Calculated properties

At the r²SCAN+D3(BJ) level, orthorhombic Hf₂O₈TiZr in C222 (+3.6% (001) biaxial strain) shows a V/N of 13.7 Å3/atom. When Sb (P63/mmc) is measured, the volume is 25.11 Å³/atom (diffraction). According to PBE, hexagonal antimony in P6₃/mmc has a V/N of 27.5 Å3/atom. At the PBE level, rhombohedral AuCu₃Mg₂ in R3̄m (-0.75% (0001) biaxial strain) shows a V/N of 15.6 Å3/atom. According to PBEsol, trigonal ordered Ga₀.₅Al₀.₅Sb in P3m1 has a V/N of 28.9 Å3/atom. According to PET-OMat-S (machine-learned potential), hexagonal C₃PbSi₂ in P6₃mc (-3% (112̄0) biaxial strain) has a V/N of 12.4 Å3/atom. According to SevenNet-l3i5 (machine-learned potential), orthorhombic CN₃Ti₄ in Cmmm has a V/N of 9.8 Å3/atom. At the PBE level, orthorhombic CIn₂Pt₁₀Te in Pmmm shows a V/N of 16.7 Å3/atom. In experiments on AlN (P63mc), the volume is 10.43 Å³/atom (diffraction). At the r2SCAN level, AlN in F-43m shows a V/N of 10.4 Å3/atom. When PbTe (Fm-3m) is measured, the volume is 33.61 Å³/atom (298 K, diffraction). According to optB88-vdW, rocksalt lead(II) telluride in Fm3̄m has a V/N of 35.8 Å3/atom. At the MACE-MPA-0 (machine-learned potential) level, orthorhombic ordered Mg₀.₂₅Zn₀.₇₅O in Amm2 shows a V/N of 12.9 Å3/atom. According to Stillinger-Weber (force field), trigonal ordered ZnSe₀.₅Te₀.₅ in P3m1 has a V/N of 25.6 Å3/atom. In experiments on unstrained ScN (Fm-3m), the volume is 11.46 Å³/atom (diffraction). At the PET-OMat-S (machine-learned potential) level, rocksalt scandium mononitride in Fm3̄m (-3% (001) biaxial strain) shows a V/N of 11.0 Å3/atom. At the PET-MAD-S 1.6 (machine-learned potential) level, orthorhombic Au₂In in Amm2 (+3% (001) biaxial strain) shows a V/N of 19.8 Å3/atom. According to r²SCAN+D4, rhombohedral ClCuFH in R3m (-1% (0001) biaxial strain) has a V/N of 16.6 Å3/atom. According to PET-MAD-S 1.6 (machine-learned potential), rhombohedral BrClLiNa in R3m (-1.5% uniaxial deformation along [0001]) has a V/N of 21.1 Å3/atom. At the PBE level, trigonal ordered Ga₀.₂₅Al₀.₇₅N in P3m1 (-1.5% (0001) biaxial strain) shows a V/N of 10.8 Å3/atom. At the PBE level, rhombohedral ordered Ge₀.₂₅Si₀.₇₅ in R3m (at 1.5 GPa) shows a V/N of 20.9 Å3/atom. Measurements on AgCuS (Pmc21) at ambient pressure find a volume of 17.58 Å³/atom (13 K, diffraction). At the PBEsol level, AgCuS in P4/nmm (at 12 GPa) shows a V/N of 14.0 Å3/atom. At the PBEsol level, tetragonal BiCaFHg in P4/nmm shows a V/N of 22.6 Å3/atom. At the PET-OMat-S (machine-learned potential) level, hexagonal CrNbSi in P6̄2m shows a V/N of 14.2 Å3/atom. In the lab, unstrained SiC (51-layer polytype, R3m) shows a volume of 10.34 Å³/atom (diffraction). According to PET-OMat-S (machine-learned potential), 4H-SiC in P63mc (+1.2% biaxial strain in the (0001) plane) has a V/N of 10.7 Å3/atom. In the lab, Ag (Fm-3m) at ambient pressure shows a volume of 17.05 Å³/atom (293 K, diffraction). At the r2SCAN level, fcc elemental silver (at 2.5 GPa) shows a V/N of 16.9 Å3/atom. According to PET-MAD-S 1.6 (machine-learned potential), orthorhombic Al₂AsInP₂ in Imm2 has a V/N of 22.9 Å3/atom. At the PBEsol level, orthorhombic Ba₂O₆TiZr in Amm2 (+3% (001) biaxial strain) shows a V/N of 14.4 Å3/atom. At the PBEsol level, Sc2ZnPb in P4/mmm (+3% uniaxial strain along [100]) shows a V/N of 20.6 Å3/atom. According to PBEsol, tetragonal HfMo₂Ta in P4/mmm has a V/N of 17.0 Å3/atom. At the MACE-MPA-0 (machine-learned potential) level, Ti2WSi2Ge4 in C2 shows a V/N of 15.0 Å3/atom. At the PET-OMat-S (machine-learned potential) level, rhombohedral Al₂BiLaO₆ in R3 shows a V/N of 11.2 Å3/atom. In experiments on unstrained WN (P-6m2), the volume is 10.23 Å³/atom (diffraction). At the PET-MAD-S 1.6 (machine-learned potential) level, delta-tungsten mononitride (+3% (0001) biaxial strain) shows a V/N of 10.5 Å3/atom. According to PBEsol, orthorhombic Ba₂O₉SrTi₃ in Amm2 has a V/N of 12.4 Å3/atom. According to SevenNet-l3i5 (machine-learned potential), tetragonal strontium aluminum niobate in P4/mmm has a V/N of 12.5 Å3/atom. At the vdW-DF-cx level, tetragonal Ag₆Mg in I4/mmm (+1% uniaxial deformation along [100]) shows a V/N of 17.3 Å3/atom.